{"formula": "Cu2AlTeSe2", "sg": "Cm", "case": "P substituting for Te, 1 in 6", "xc": "r2SCAN+rVV10", "DOS near EF (about ±0.4 eV) [states/eV per atom]": 0.566}
{"formula": "nickel germanide", "sg": "P4/nmm", "case": "(001) facet, thickness t = 9.6 Å", "xc": "HSEsol+SOC", "remark": "doubtful: the k-mesh, or the interpolation on it, may be too coarse", "WF [eV]": 4.70}
{"formula": "Co2PtNi4", "sg": "Imm2", "xc": "MACE-MPA-0 (machine-learned potential)", "VRH shear modulus G [GPa]": 100.1, "aggregate Young's modulus Y (VRH) [GPa]": 260.0, "Poisson's ratio from the Hill-averaged bulk and shear moduli": 0.299, "longitudinal wave speed cL in a polycrystal [km s⁻¹]": 5.626, "speed of sound (shear waves, polycrystal) [km s⁻¹]": 3.010, "Debye temperature ΘD from the average sound velocity [K]": 440.1}
{"formula": "BaPd2Sn2", "sg": "P4/nmm", "case": "(100) facet, thickness t = 9.5 Å", "xc": "r2SCAN+D3(BJ)-ATM", "WF [eV]": 3.71}
{"formula": "Co4GaSe8", "sg": "F-43m", "case": "(001) facet, thickness t = 5.0 Å", "xc": "vdW-DF3-opt1", "DOS near EF (about ±0.2 eV) [states/eV per atom]": 0.880}
{"formula": "Hf3TiNi2Si4", "sg": "Amm2", "xc": "HISS", "DOS near EF (about ±0.4 eV) [states/eV per atom]": 0.273, "mixing enthalpy with respect to P4/mbm Ti2NiSi2 and P4/mbm Hf2NiSi2 [meV/atom]": 3.805}
{"formula": "Na2ZnPH", "sg": "P2_1/m", "case": "(100) facet, thickness t = 12.0 Å", "xc": "r2SCAN+rVV10", "ionization potential (IP) [eV]": 2.25}
{"formula": "Au2AgZn", "sg": "P4/mmm", "case": "neutral silver antisite on the gold site, simulation box of 32 atoms", "xc": "hybrid DFT (HSE06)", "DOS near EF (about ±0.4 eV) [states/eV per atom]": 0.224}
{"formula": "Bi3InSe6", "sg": "P2_1/m", "xc": "EV93", "calculated widest DOS gap near the Fermi level EF [eV]": 0.720, "calculated E_LUMO − E_HOMO [eV]": 0.720, "expt.": "Bi1.5In0.5Se3 (alloy, R-3m): band gap = 0.6 eV (film, optical)"}
{"formula": "ZrSe2Br2", "sg": "P-1", "case": "neutral Br interstitial, 30-atom cell", "xc": "r2SCAN+rVV10", "cell spin magnetic moment [μB]": 1, "maximum local spin moment [μB]": 0.242}
{"formula": "palladium selenite", "sg": "C2/m", "case": "nanosheet, 3 layers thick", "xc": "rVV10", "CBM effective mass [mₑ]": 1.15}
{"formula": "Mn4FeNi15", "sg": "P4/mmm", "xc": "MEAM (force field)", "stiffness matrix element C44 [GPa]": 96.19, "Poisson's ratio from the Hill-averaged bulk and shear moduli": 0.315}
{"formula": "VTaCSi", "sg": "P-3m1", "xc": "DFT (PBEsol)", "DOS near EF (about ±0.4 eV) [states/eV per atom]": 0.455}
{"formula": "SrMg2Pt", "sg": "R3m", "case": "(11-20) facet, thickness t = 6.9 Å", "xc": "DFT (PBEsol)", "WF [eV]": 2.85}
{"formula": "Sc3RuPt2", "sg": "P4/mmm", "case": "neutral Ru-on-Pt antisite, 24-atom cell", "xc": "DFT (PBEsol)", "DOS near EF (about ±0.4 eV) [states/eV per atom]": 0.394}
{"formula": "HfTi2Al4", "sg": "I4/mmm", "xc": "DFT (r2SCAN)", "unit-cell parameter a [Å]": 6.656, "c lattice constant [Å]": 5.353, "crystallographic density Dx [g/cm3]": 5.351, "mean nearest-neighbour (NN) spacing [Å]": 2.661, "minimum nearest-neighbour distance [Å]": 2.601}
{"formula": "Zr3SiO8", "sg": "I-42m", "case": "S substituting for O (4-fold site), 1 in 32", "xc": "hybrid DFT (HSE06)", "calculated widest DOS gap near the Fermi level EF [eV]": 4.562, "calculated E_LUMO − E_HOMO [eV]": 4.562}
{"formula": "BaPdAgSb2", "sg": "P4/nmm", "case": "neutral barium vacancy, simulation box of 30 atoms", "xc": "DFT (r2SCAN)", "average outward movement of the atoms coordinating the defect site [Å]": -0.035, "largest displacement magnitude among host-lattice atoms [Å]": 0.088}
{"formula": "Ca3RhIn3Ge2", "sg": "P-62m", "case": "(10-10) facet, thickness t = 6.3 Å", "xc": "hybrid DFT (HSE06)", "DOS near EF (about ±0.2 eV) [states/eV per atom]": 0.614}
{"formula": "Ba2Pd3In", "sg": "R-3m", "xc": "DFT (r2SCAN)", "unit-cell parameter a [Å]": 6.092, "c lattice constant [Å]": 13.27}
{"formula": "lanthanum yttrium sulfide", "sg": "P2_1/m", "case": "(110) facet, thickness t = 10.6 Å", "xc": "TASK", "E_vac − E_CBM [eV]": 3.61}
{"formula": "ZrBrCl", "sg": "R3m", "case": "nanosheet, 1-layer slab", "xc": "HSE06+BSE", "binding energy of the lowest zero-momentum exciton [eV]": 0.708, "spectral position of the lowest-energy bright exciton [eV]": 1.392}
{"formula": "tungsten diarsenide", "sg": "C2/m", "case": "platinum substituting for tungsten, 5% Pt doping", "xc": "mBEEF", "DOS near EF (about ±0.4 eV) [states/eV per atom]": 0.386}
{"formula": "Hg2Zn3Se4Te", "sg": "Imm2", "case": "(010) facet, thickness t = 6.3 Å", "xc": "DFT (r2SCAN)", "E_vac − E_CBM [eV]": 4.17}
{"formula": "RbCdSbCl6", "sg": "P312", "xc": "PET-OMat-S (machine-learned potential)", "bulk modulus B [GPa]": 13}
{"formula": "Cu2Pt3Ag4", "sg": "Imm2", "xc": "DFT (r2SCAN)", "heat of formation [eV/atom]": 0.00}
{"formula": "HfZn3Ga3", "sg": "R-3m", "case": "tin substituting for gallium, on 1 of 12 sublattice sites", "xc": "r2SCAN+SOC", "DOS near EF (about ±0.4 eV) [states/eV per atom]": 0.236}
{"formula": "alpha-PbO2-type titanium dioxide", "xc": "rigid-ion Morse (force field)", "volume [Å^3/atom]": 10.4, "expt.": "TiO2 (P42/mnm): volume = 10.41 Å³/atom (diffraction)"}
{"formula": "BaSnPbTe3", "sg": "C2/m", "xc": "PET-MAD-S 1.6 (machine-learned potential)", "heat of formation [eV/atom]": -0.95}
{"formula": "Sc2Se", "sg": "Pnma", "case": "(100) facet, thickness t = 7.2 Å", "xc": "hybrid DFT (HSE06)", "remark": "doubtful: it includes the strain energy of another functional's geometry", "surface energy σ [J m⁻²]": 0.83}
{"formula": "MnCr2GeSe6", "sg": "R3", "case": "neutral Xe interstitial, 30-atom cell, from the pure elements", "xc": "DFT (r2SCAN)", "E_f [eV]": 4.68}
{"formula": "Ca2PdAu", "sg": "Cmmm", "xc": "HSEsol", "DOS near EF (about ±0.4 eV) [states/eV per atom]": 0.375}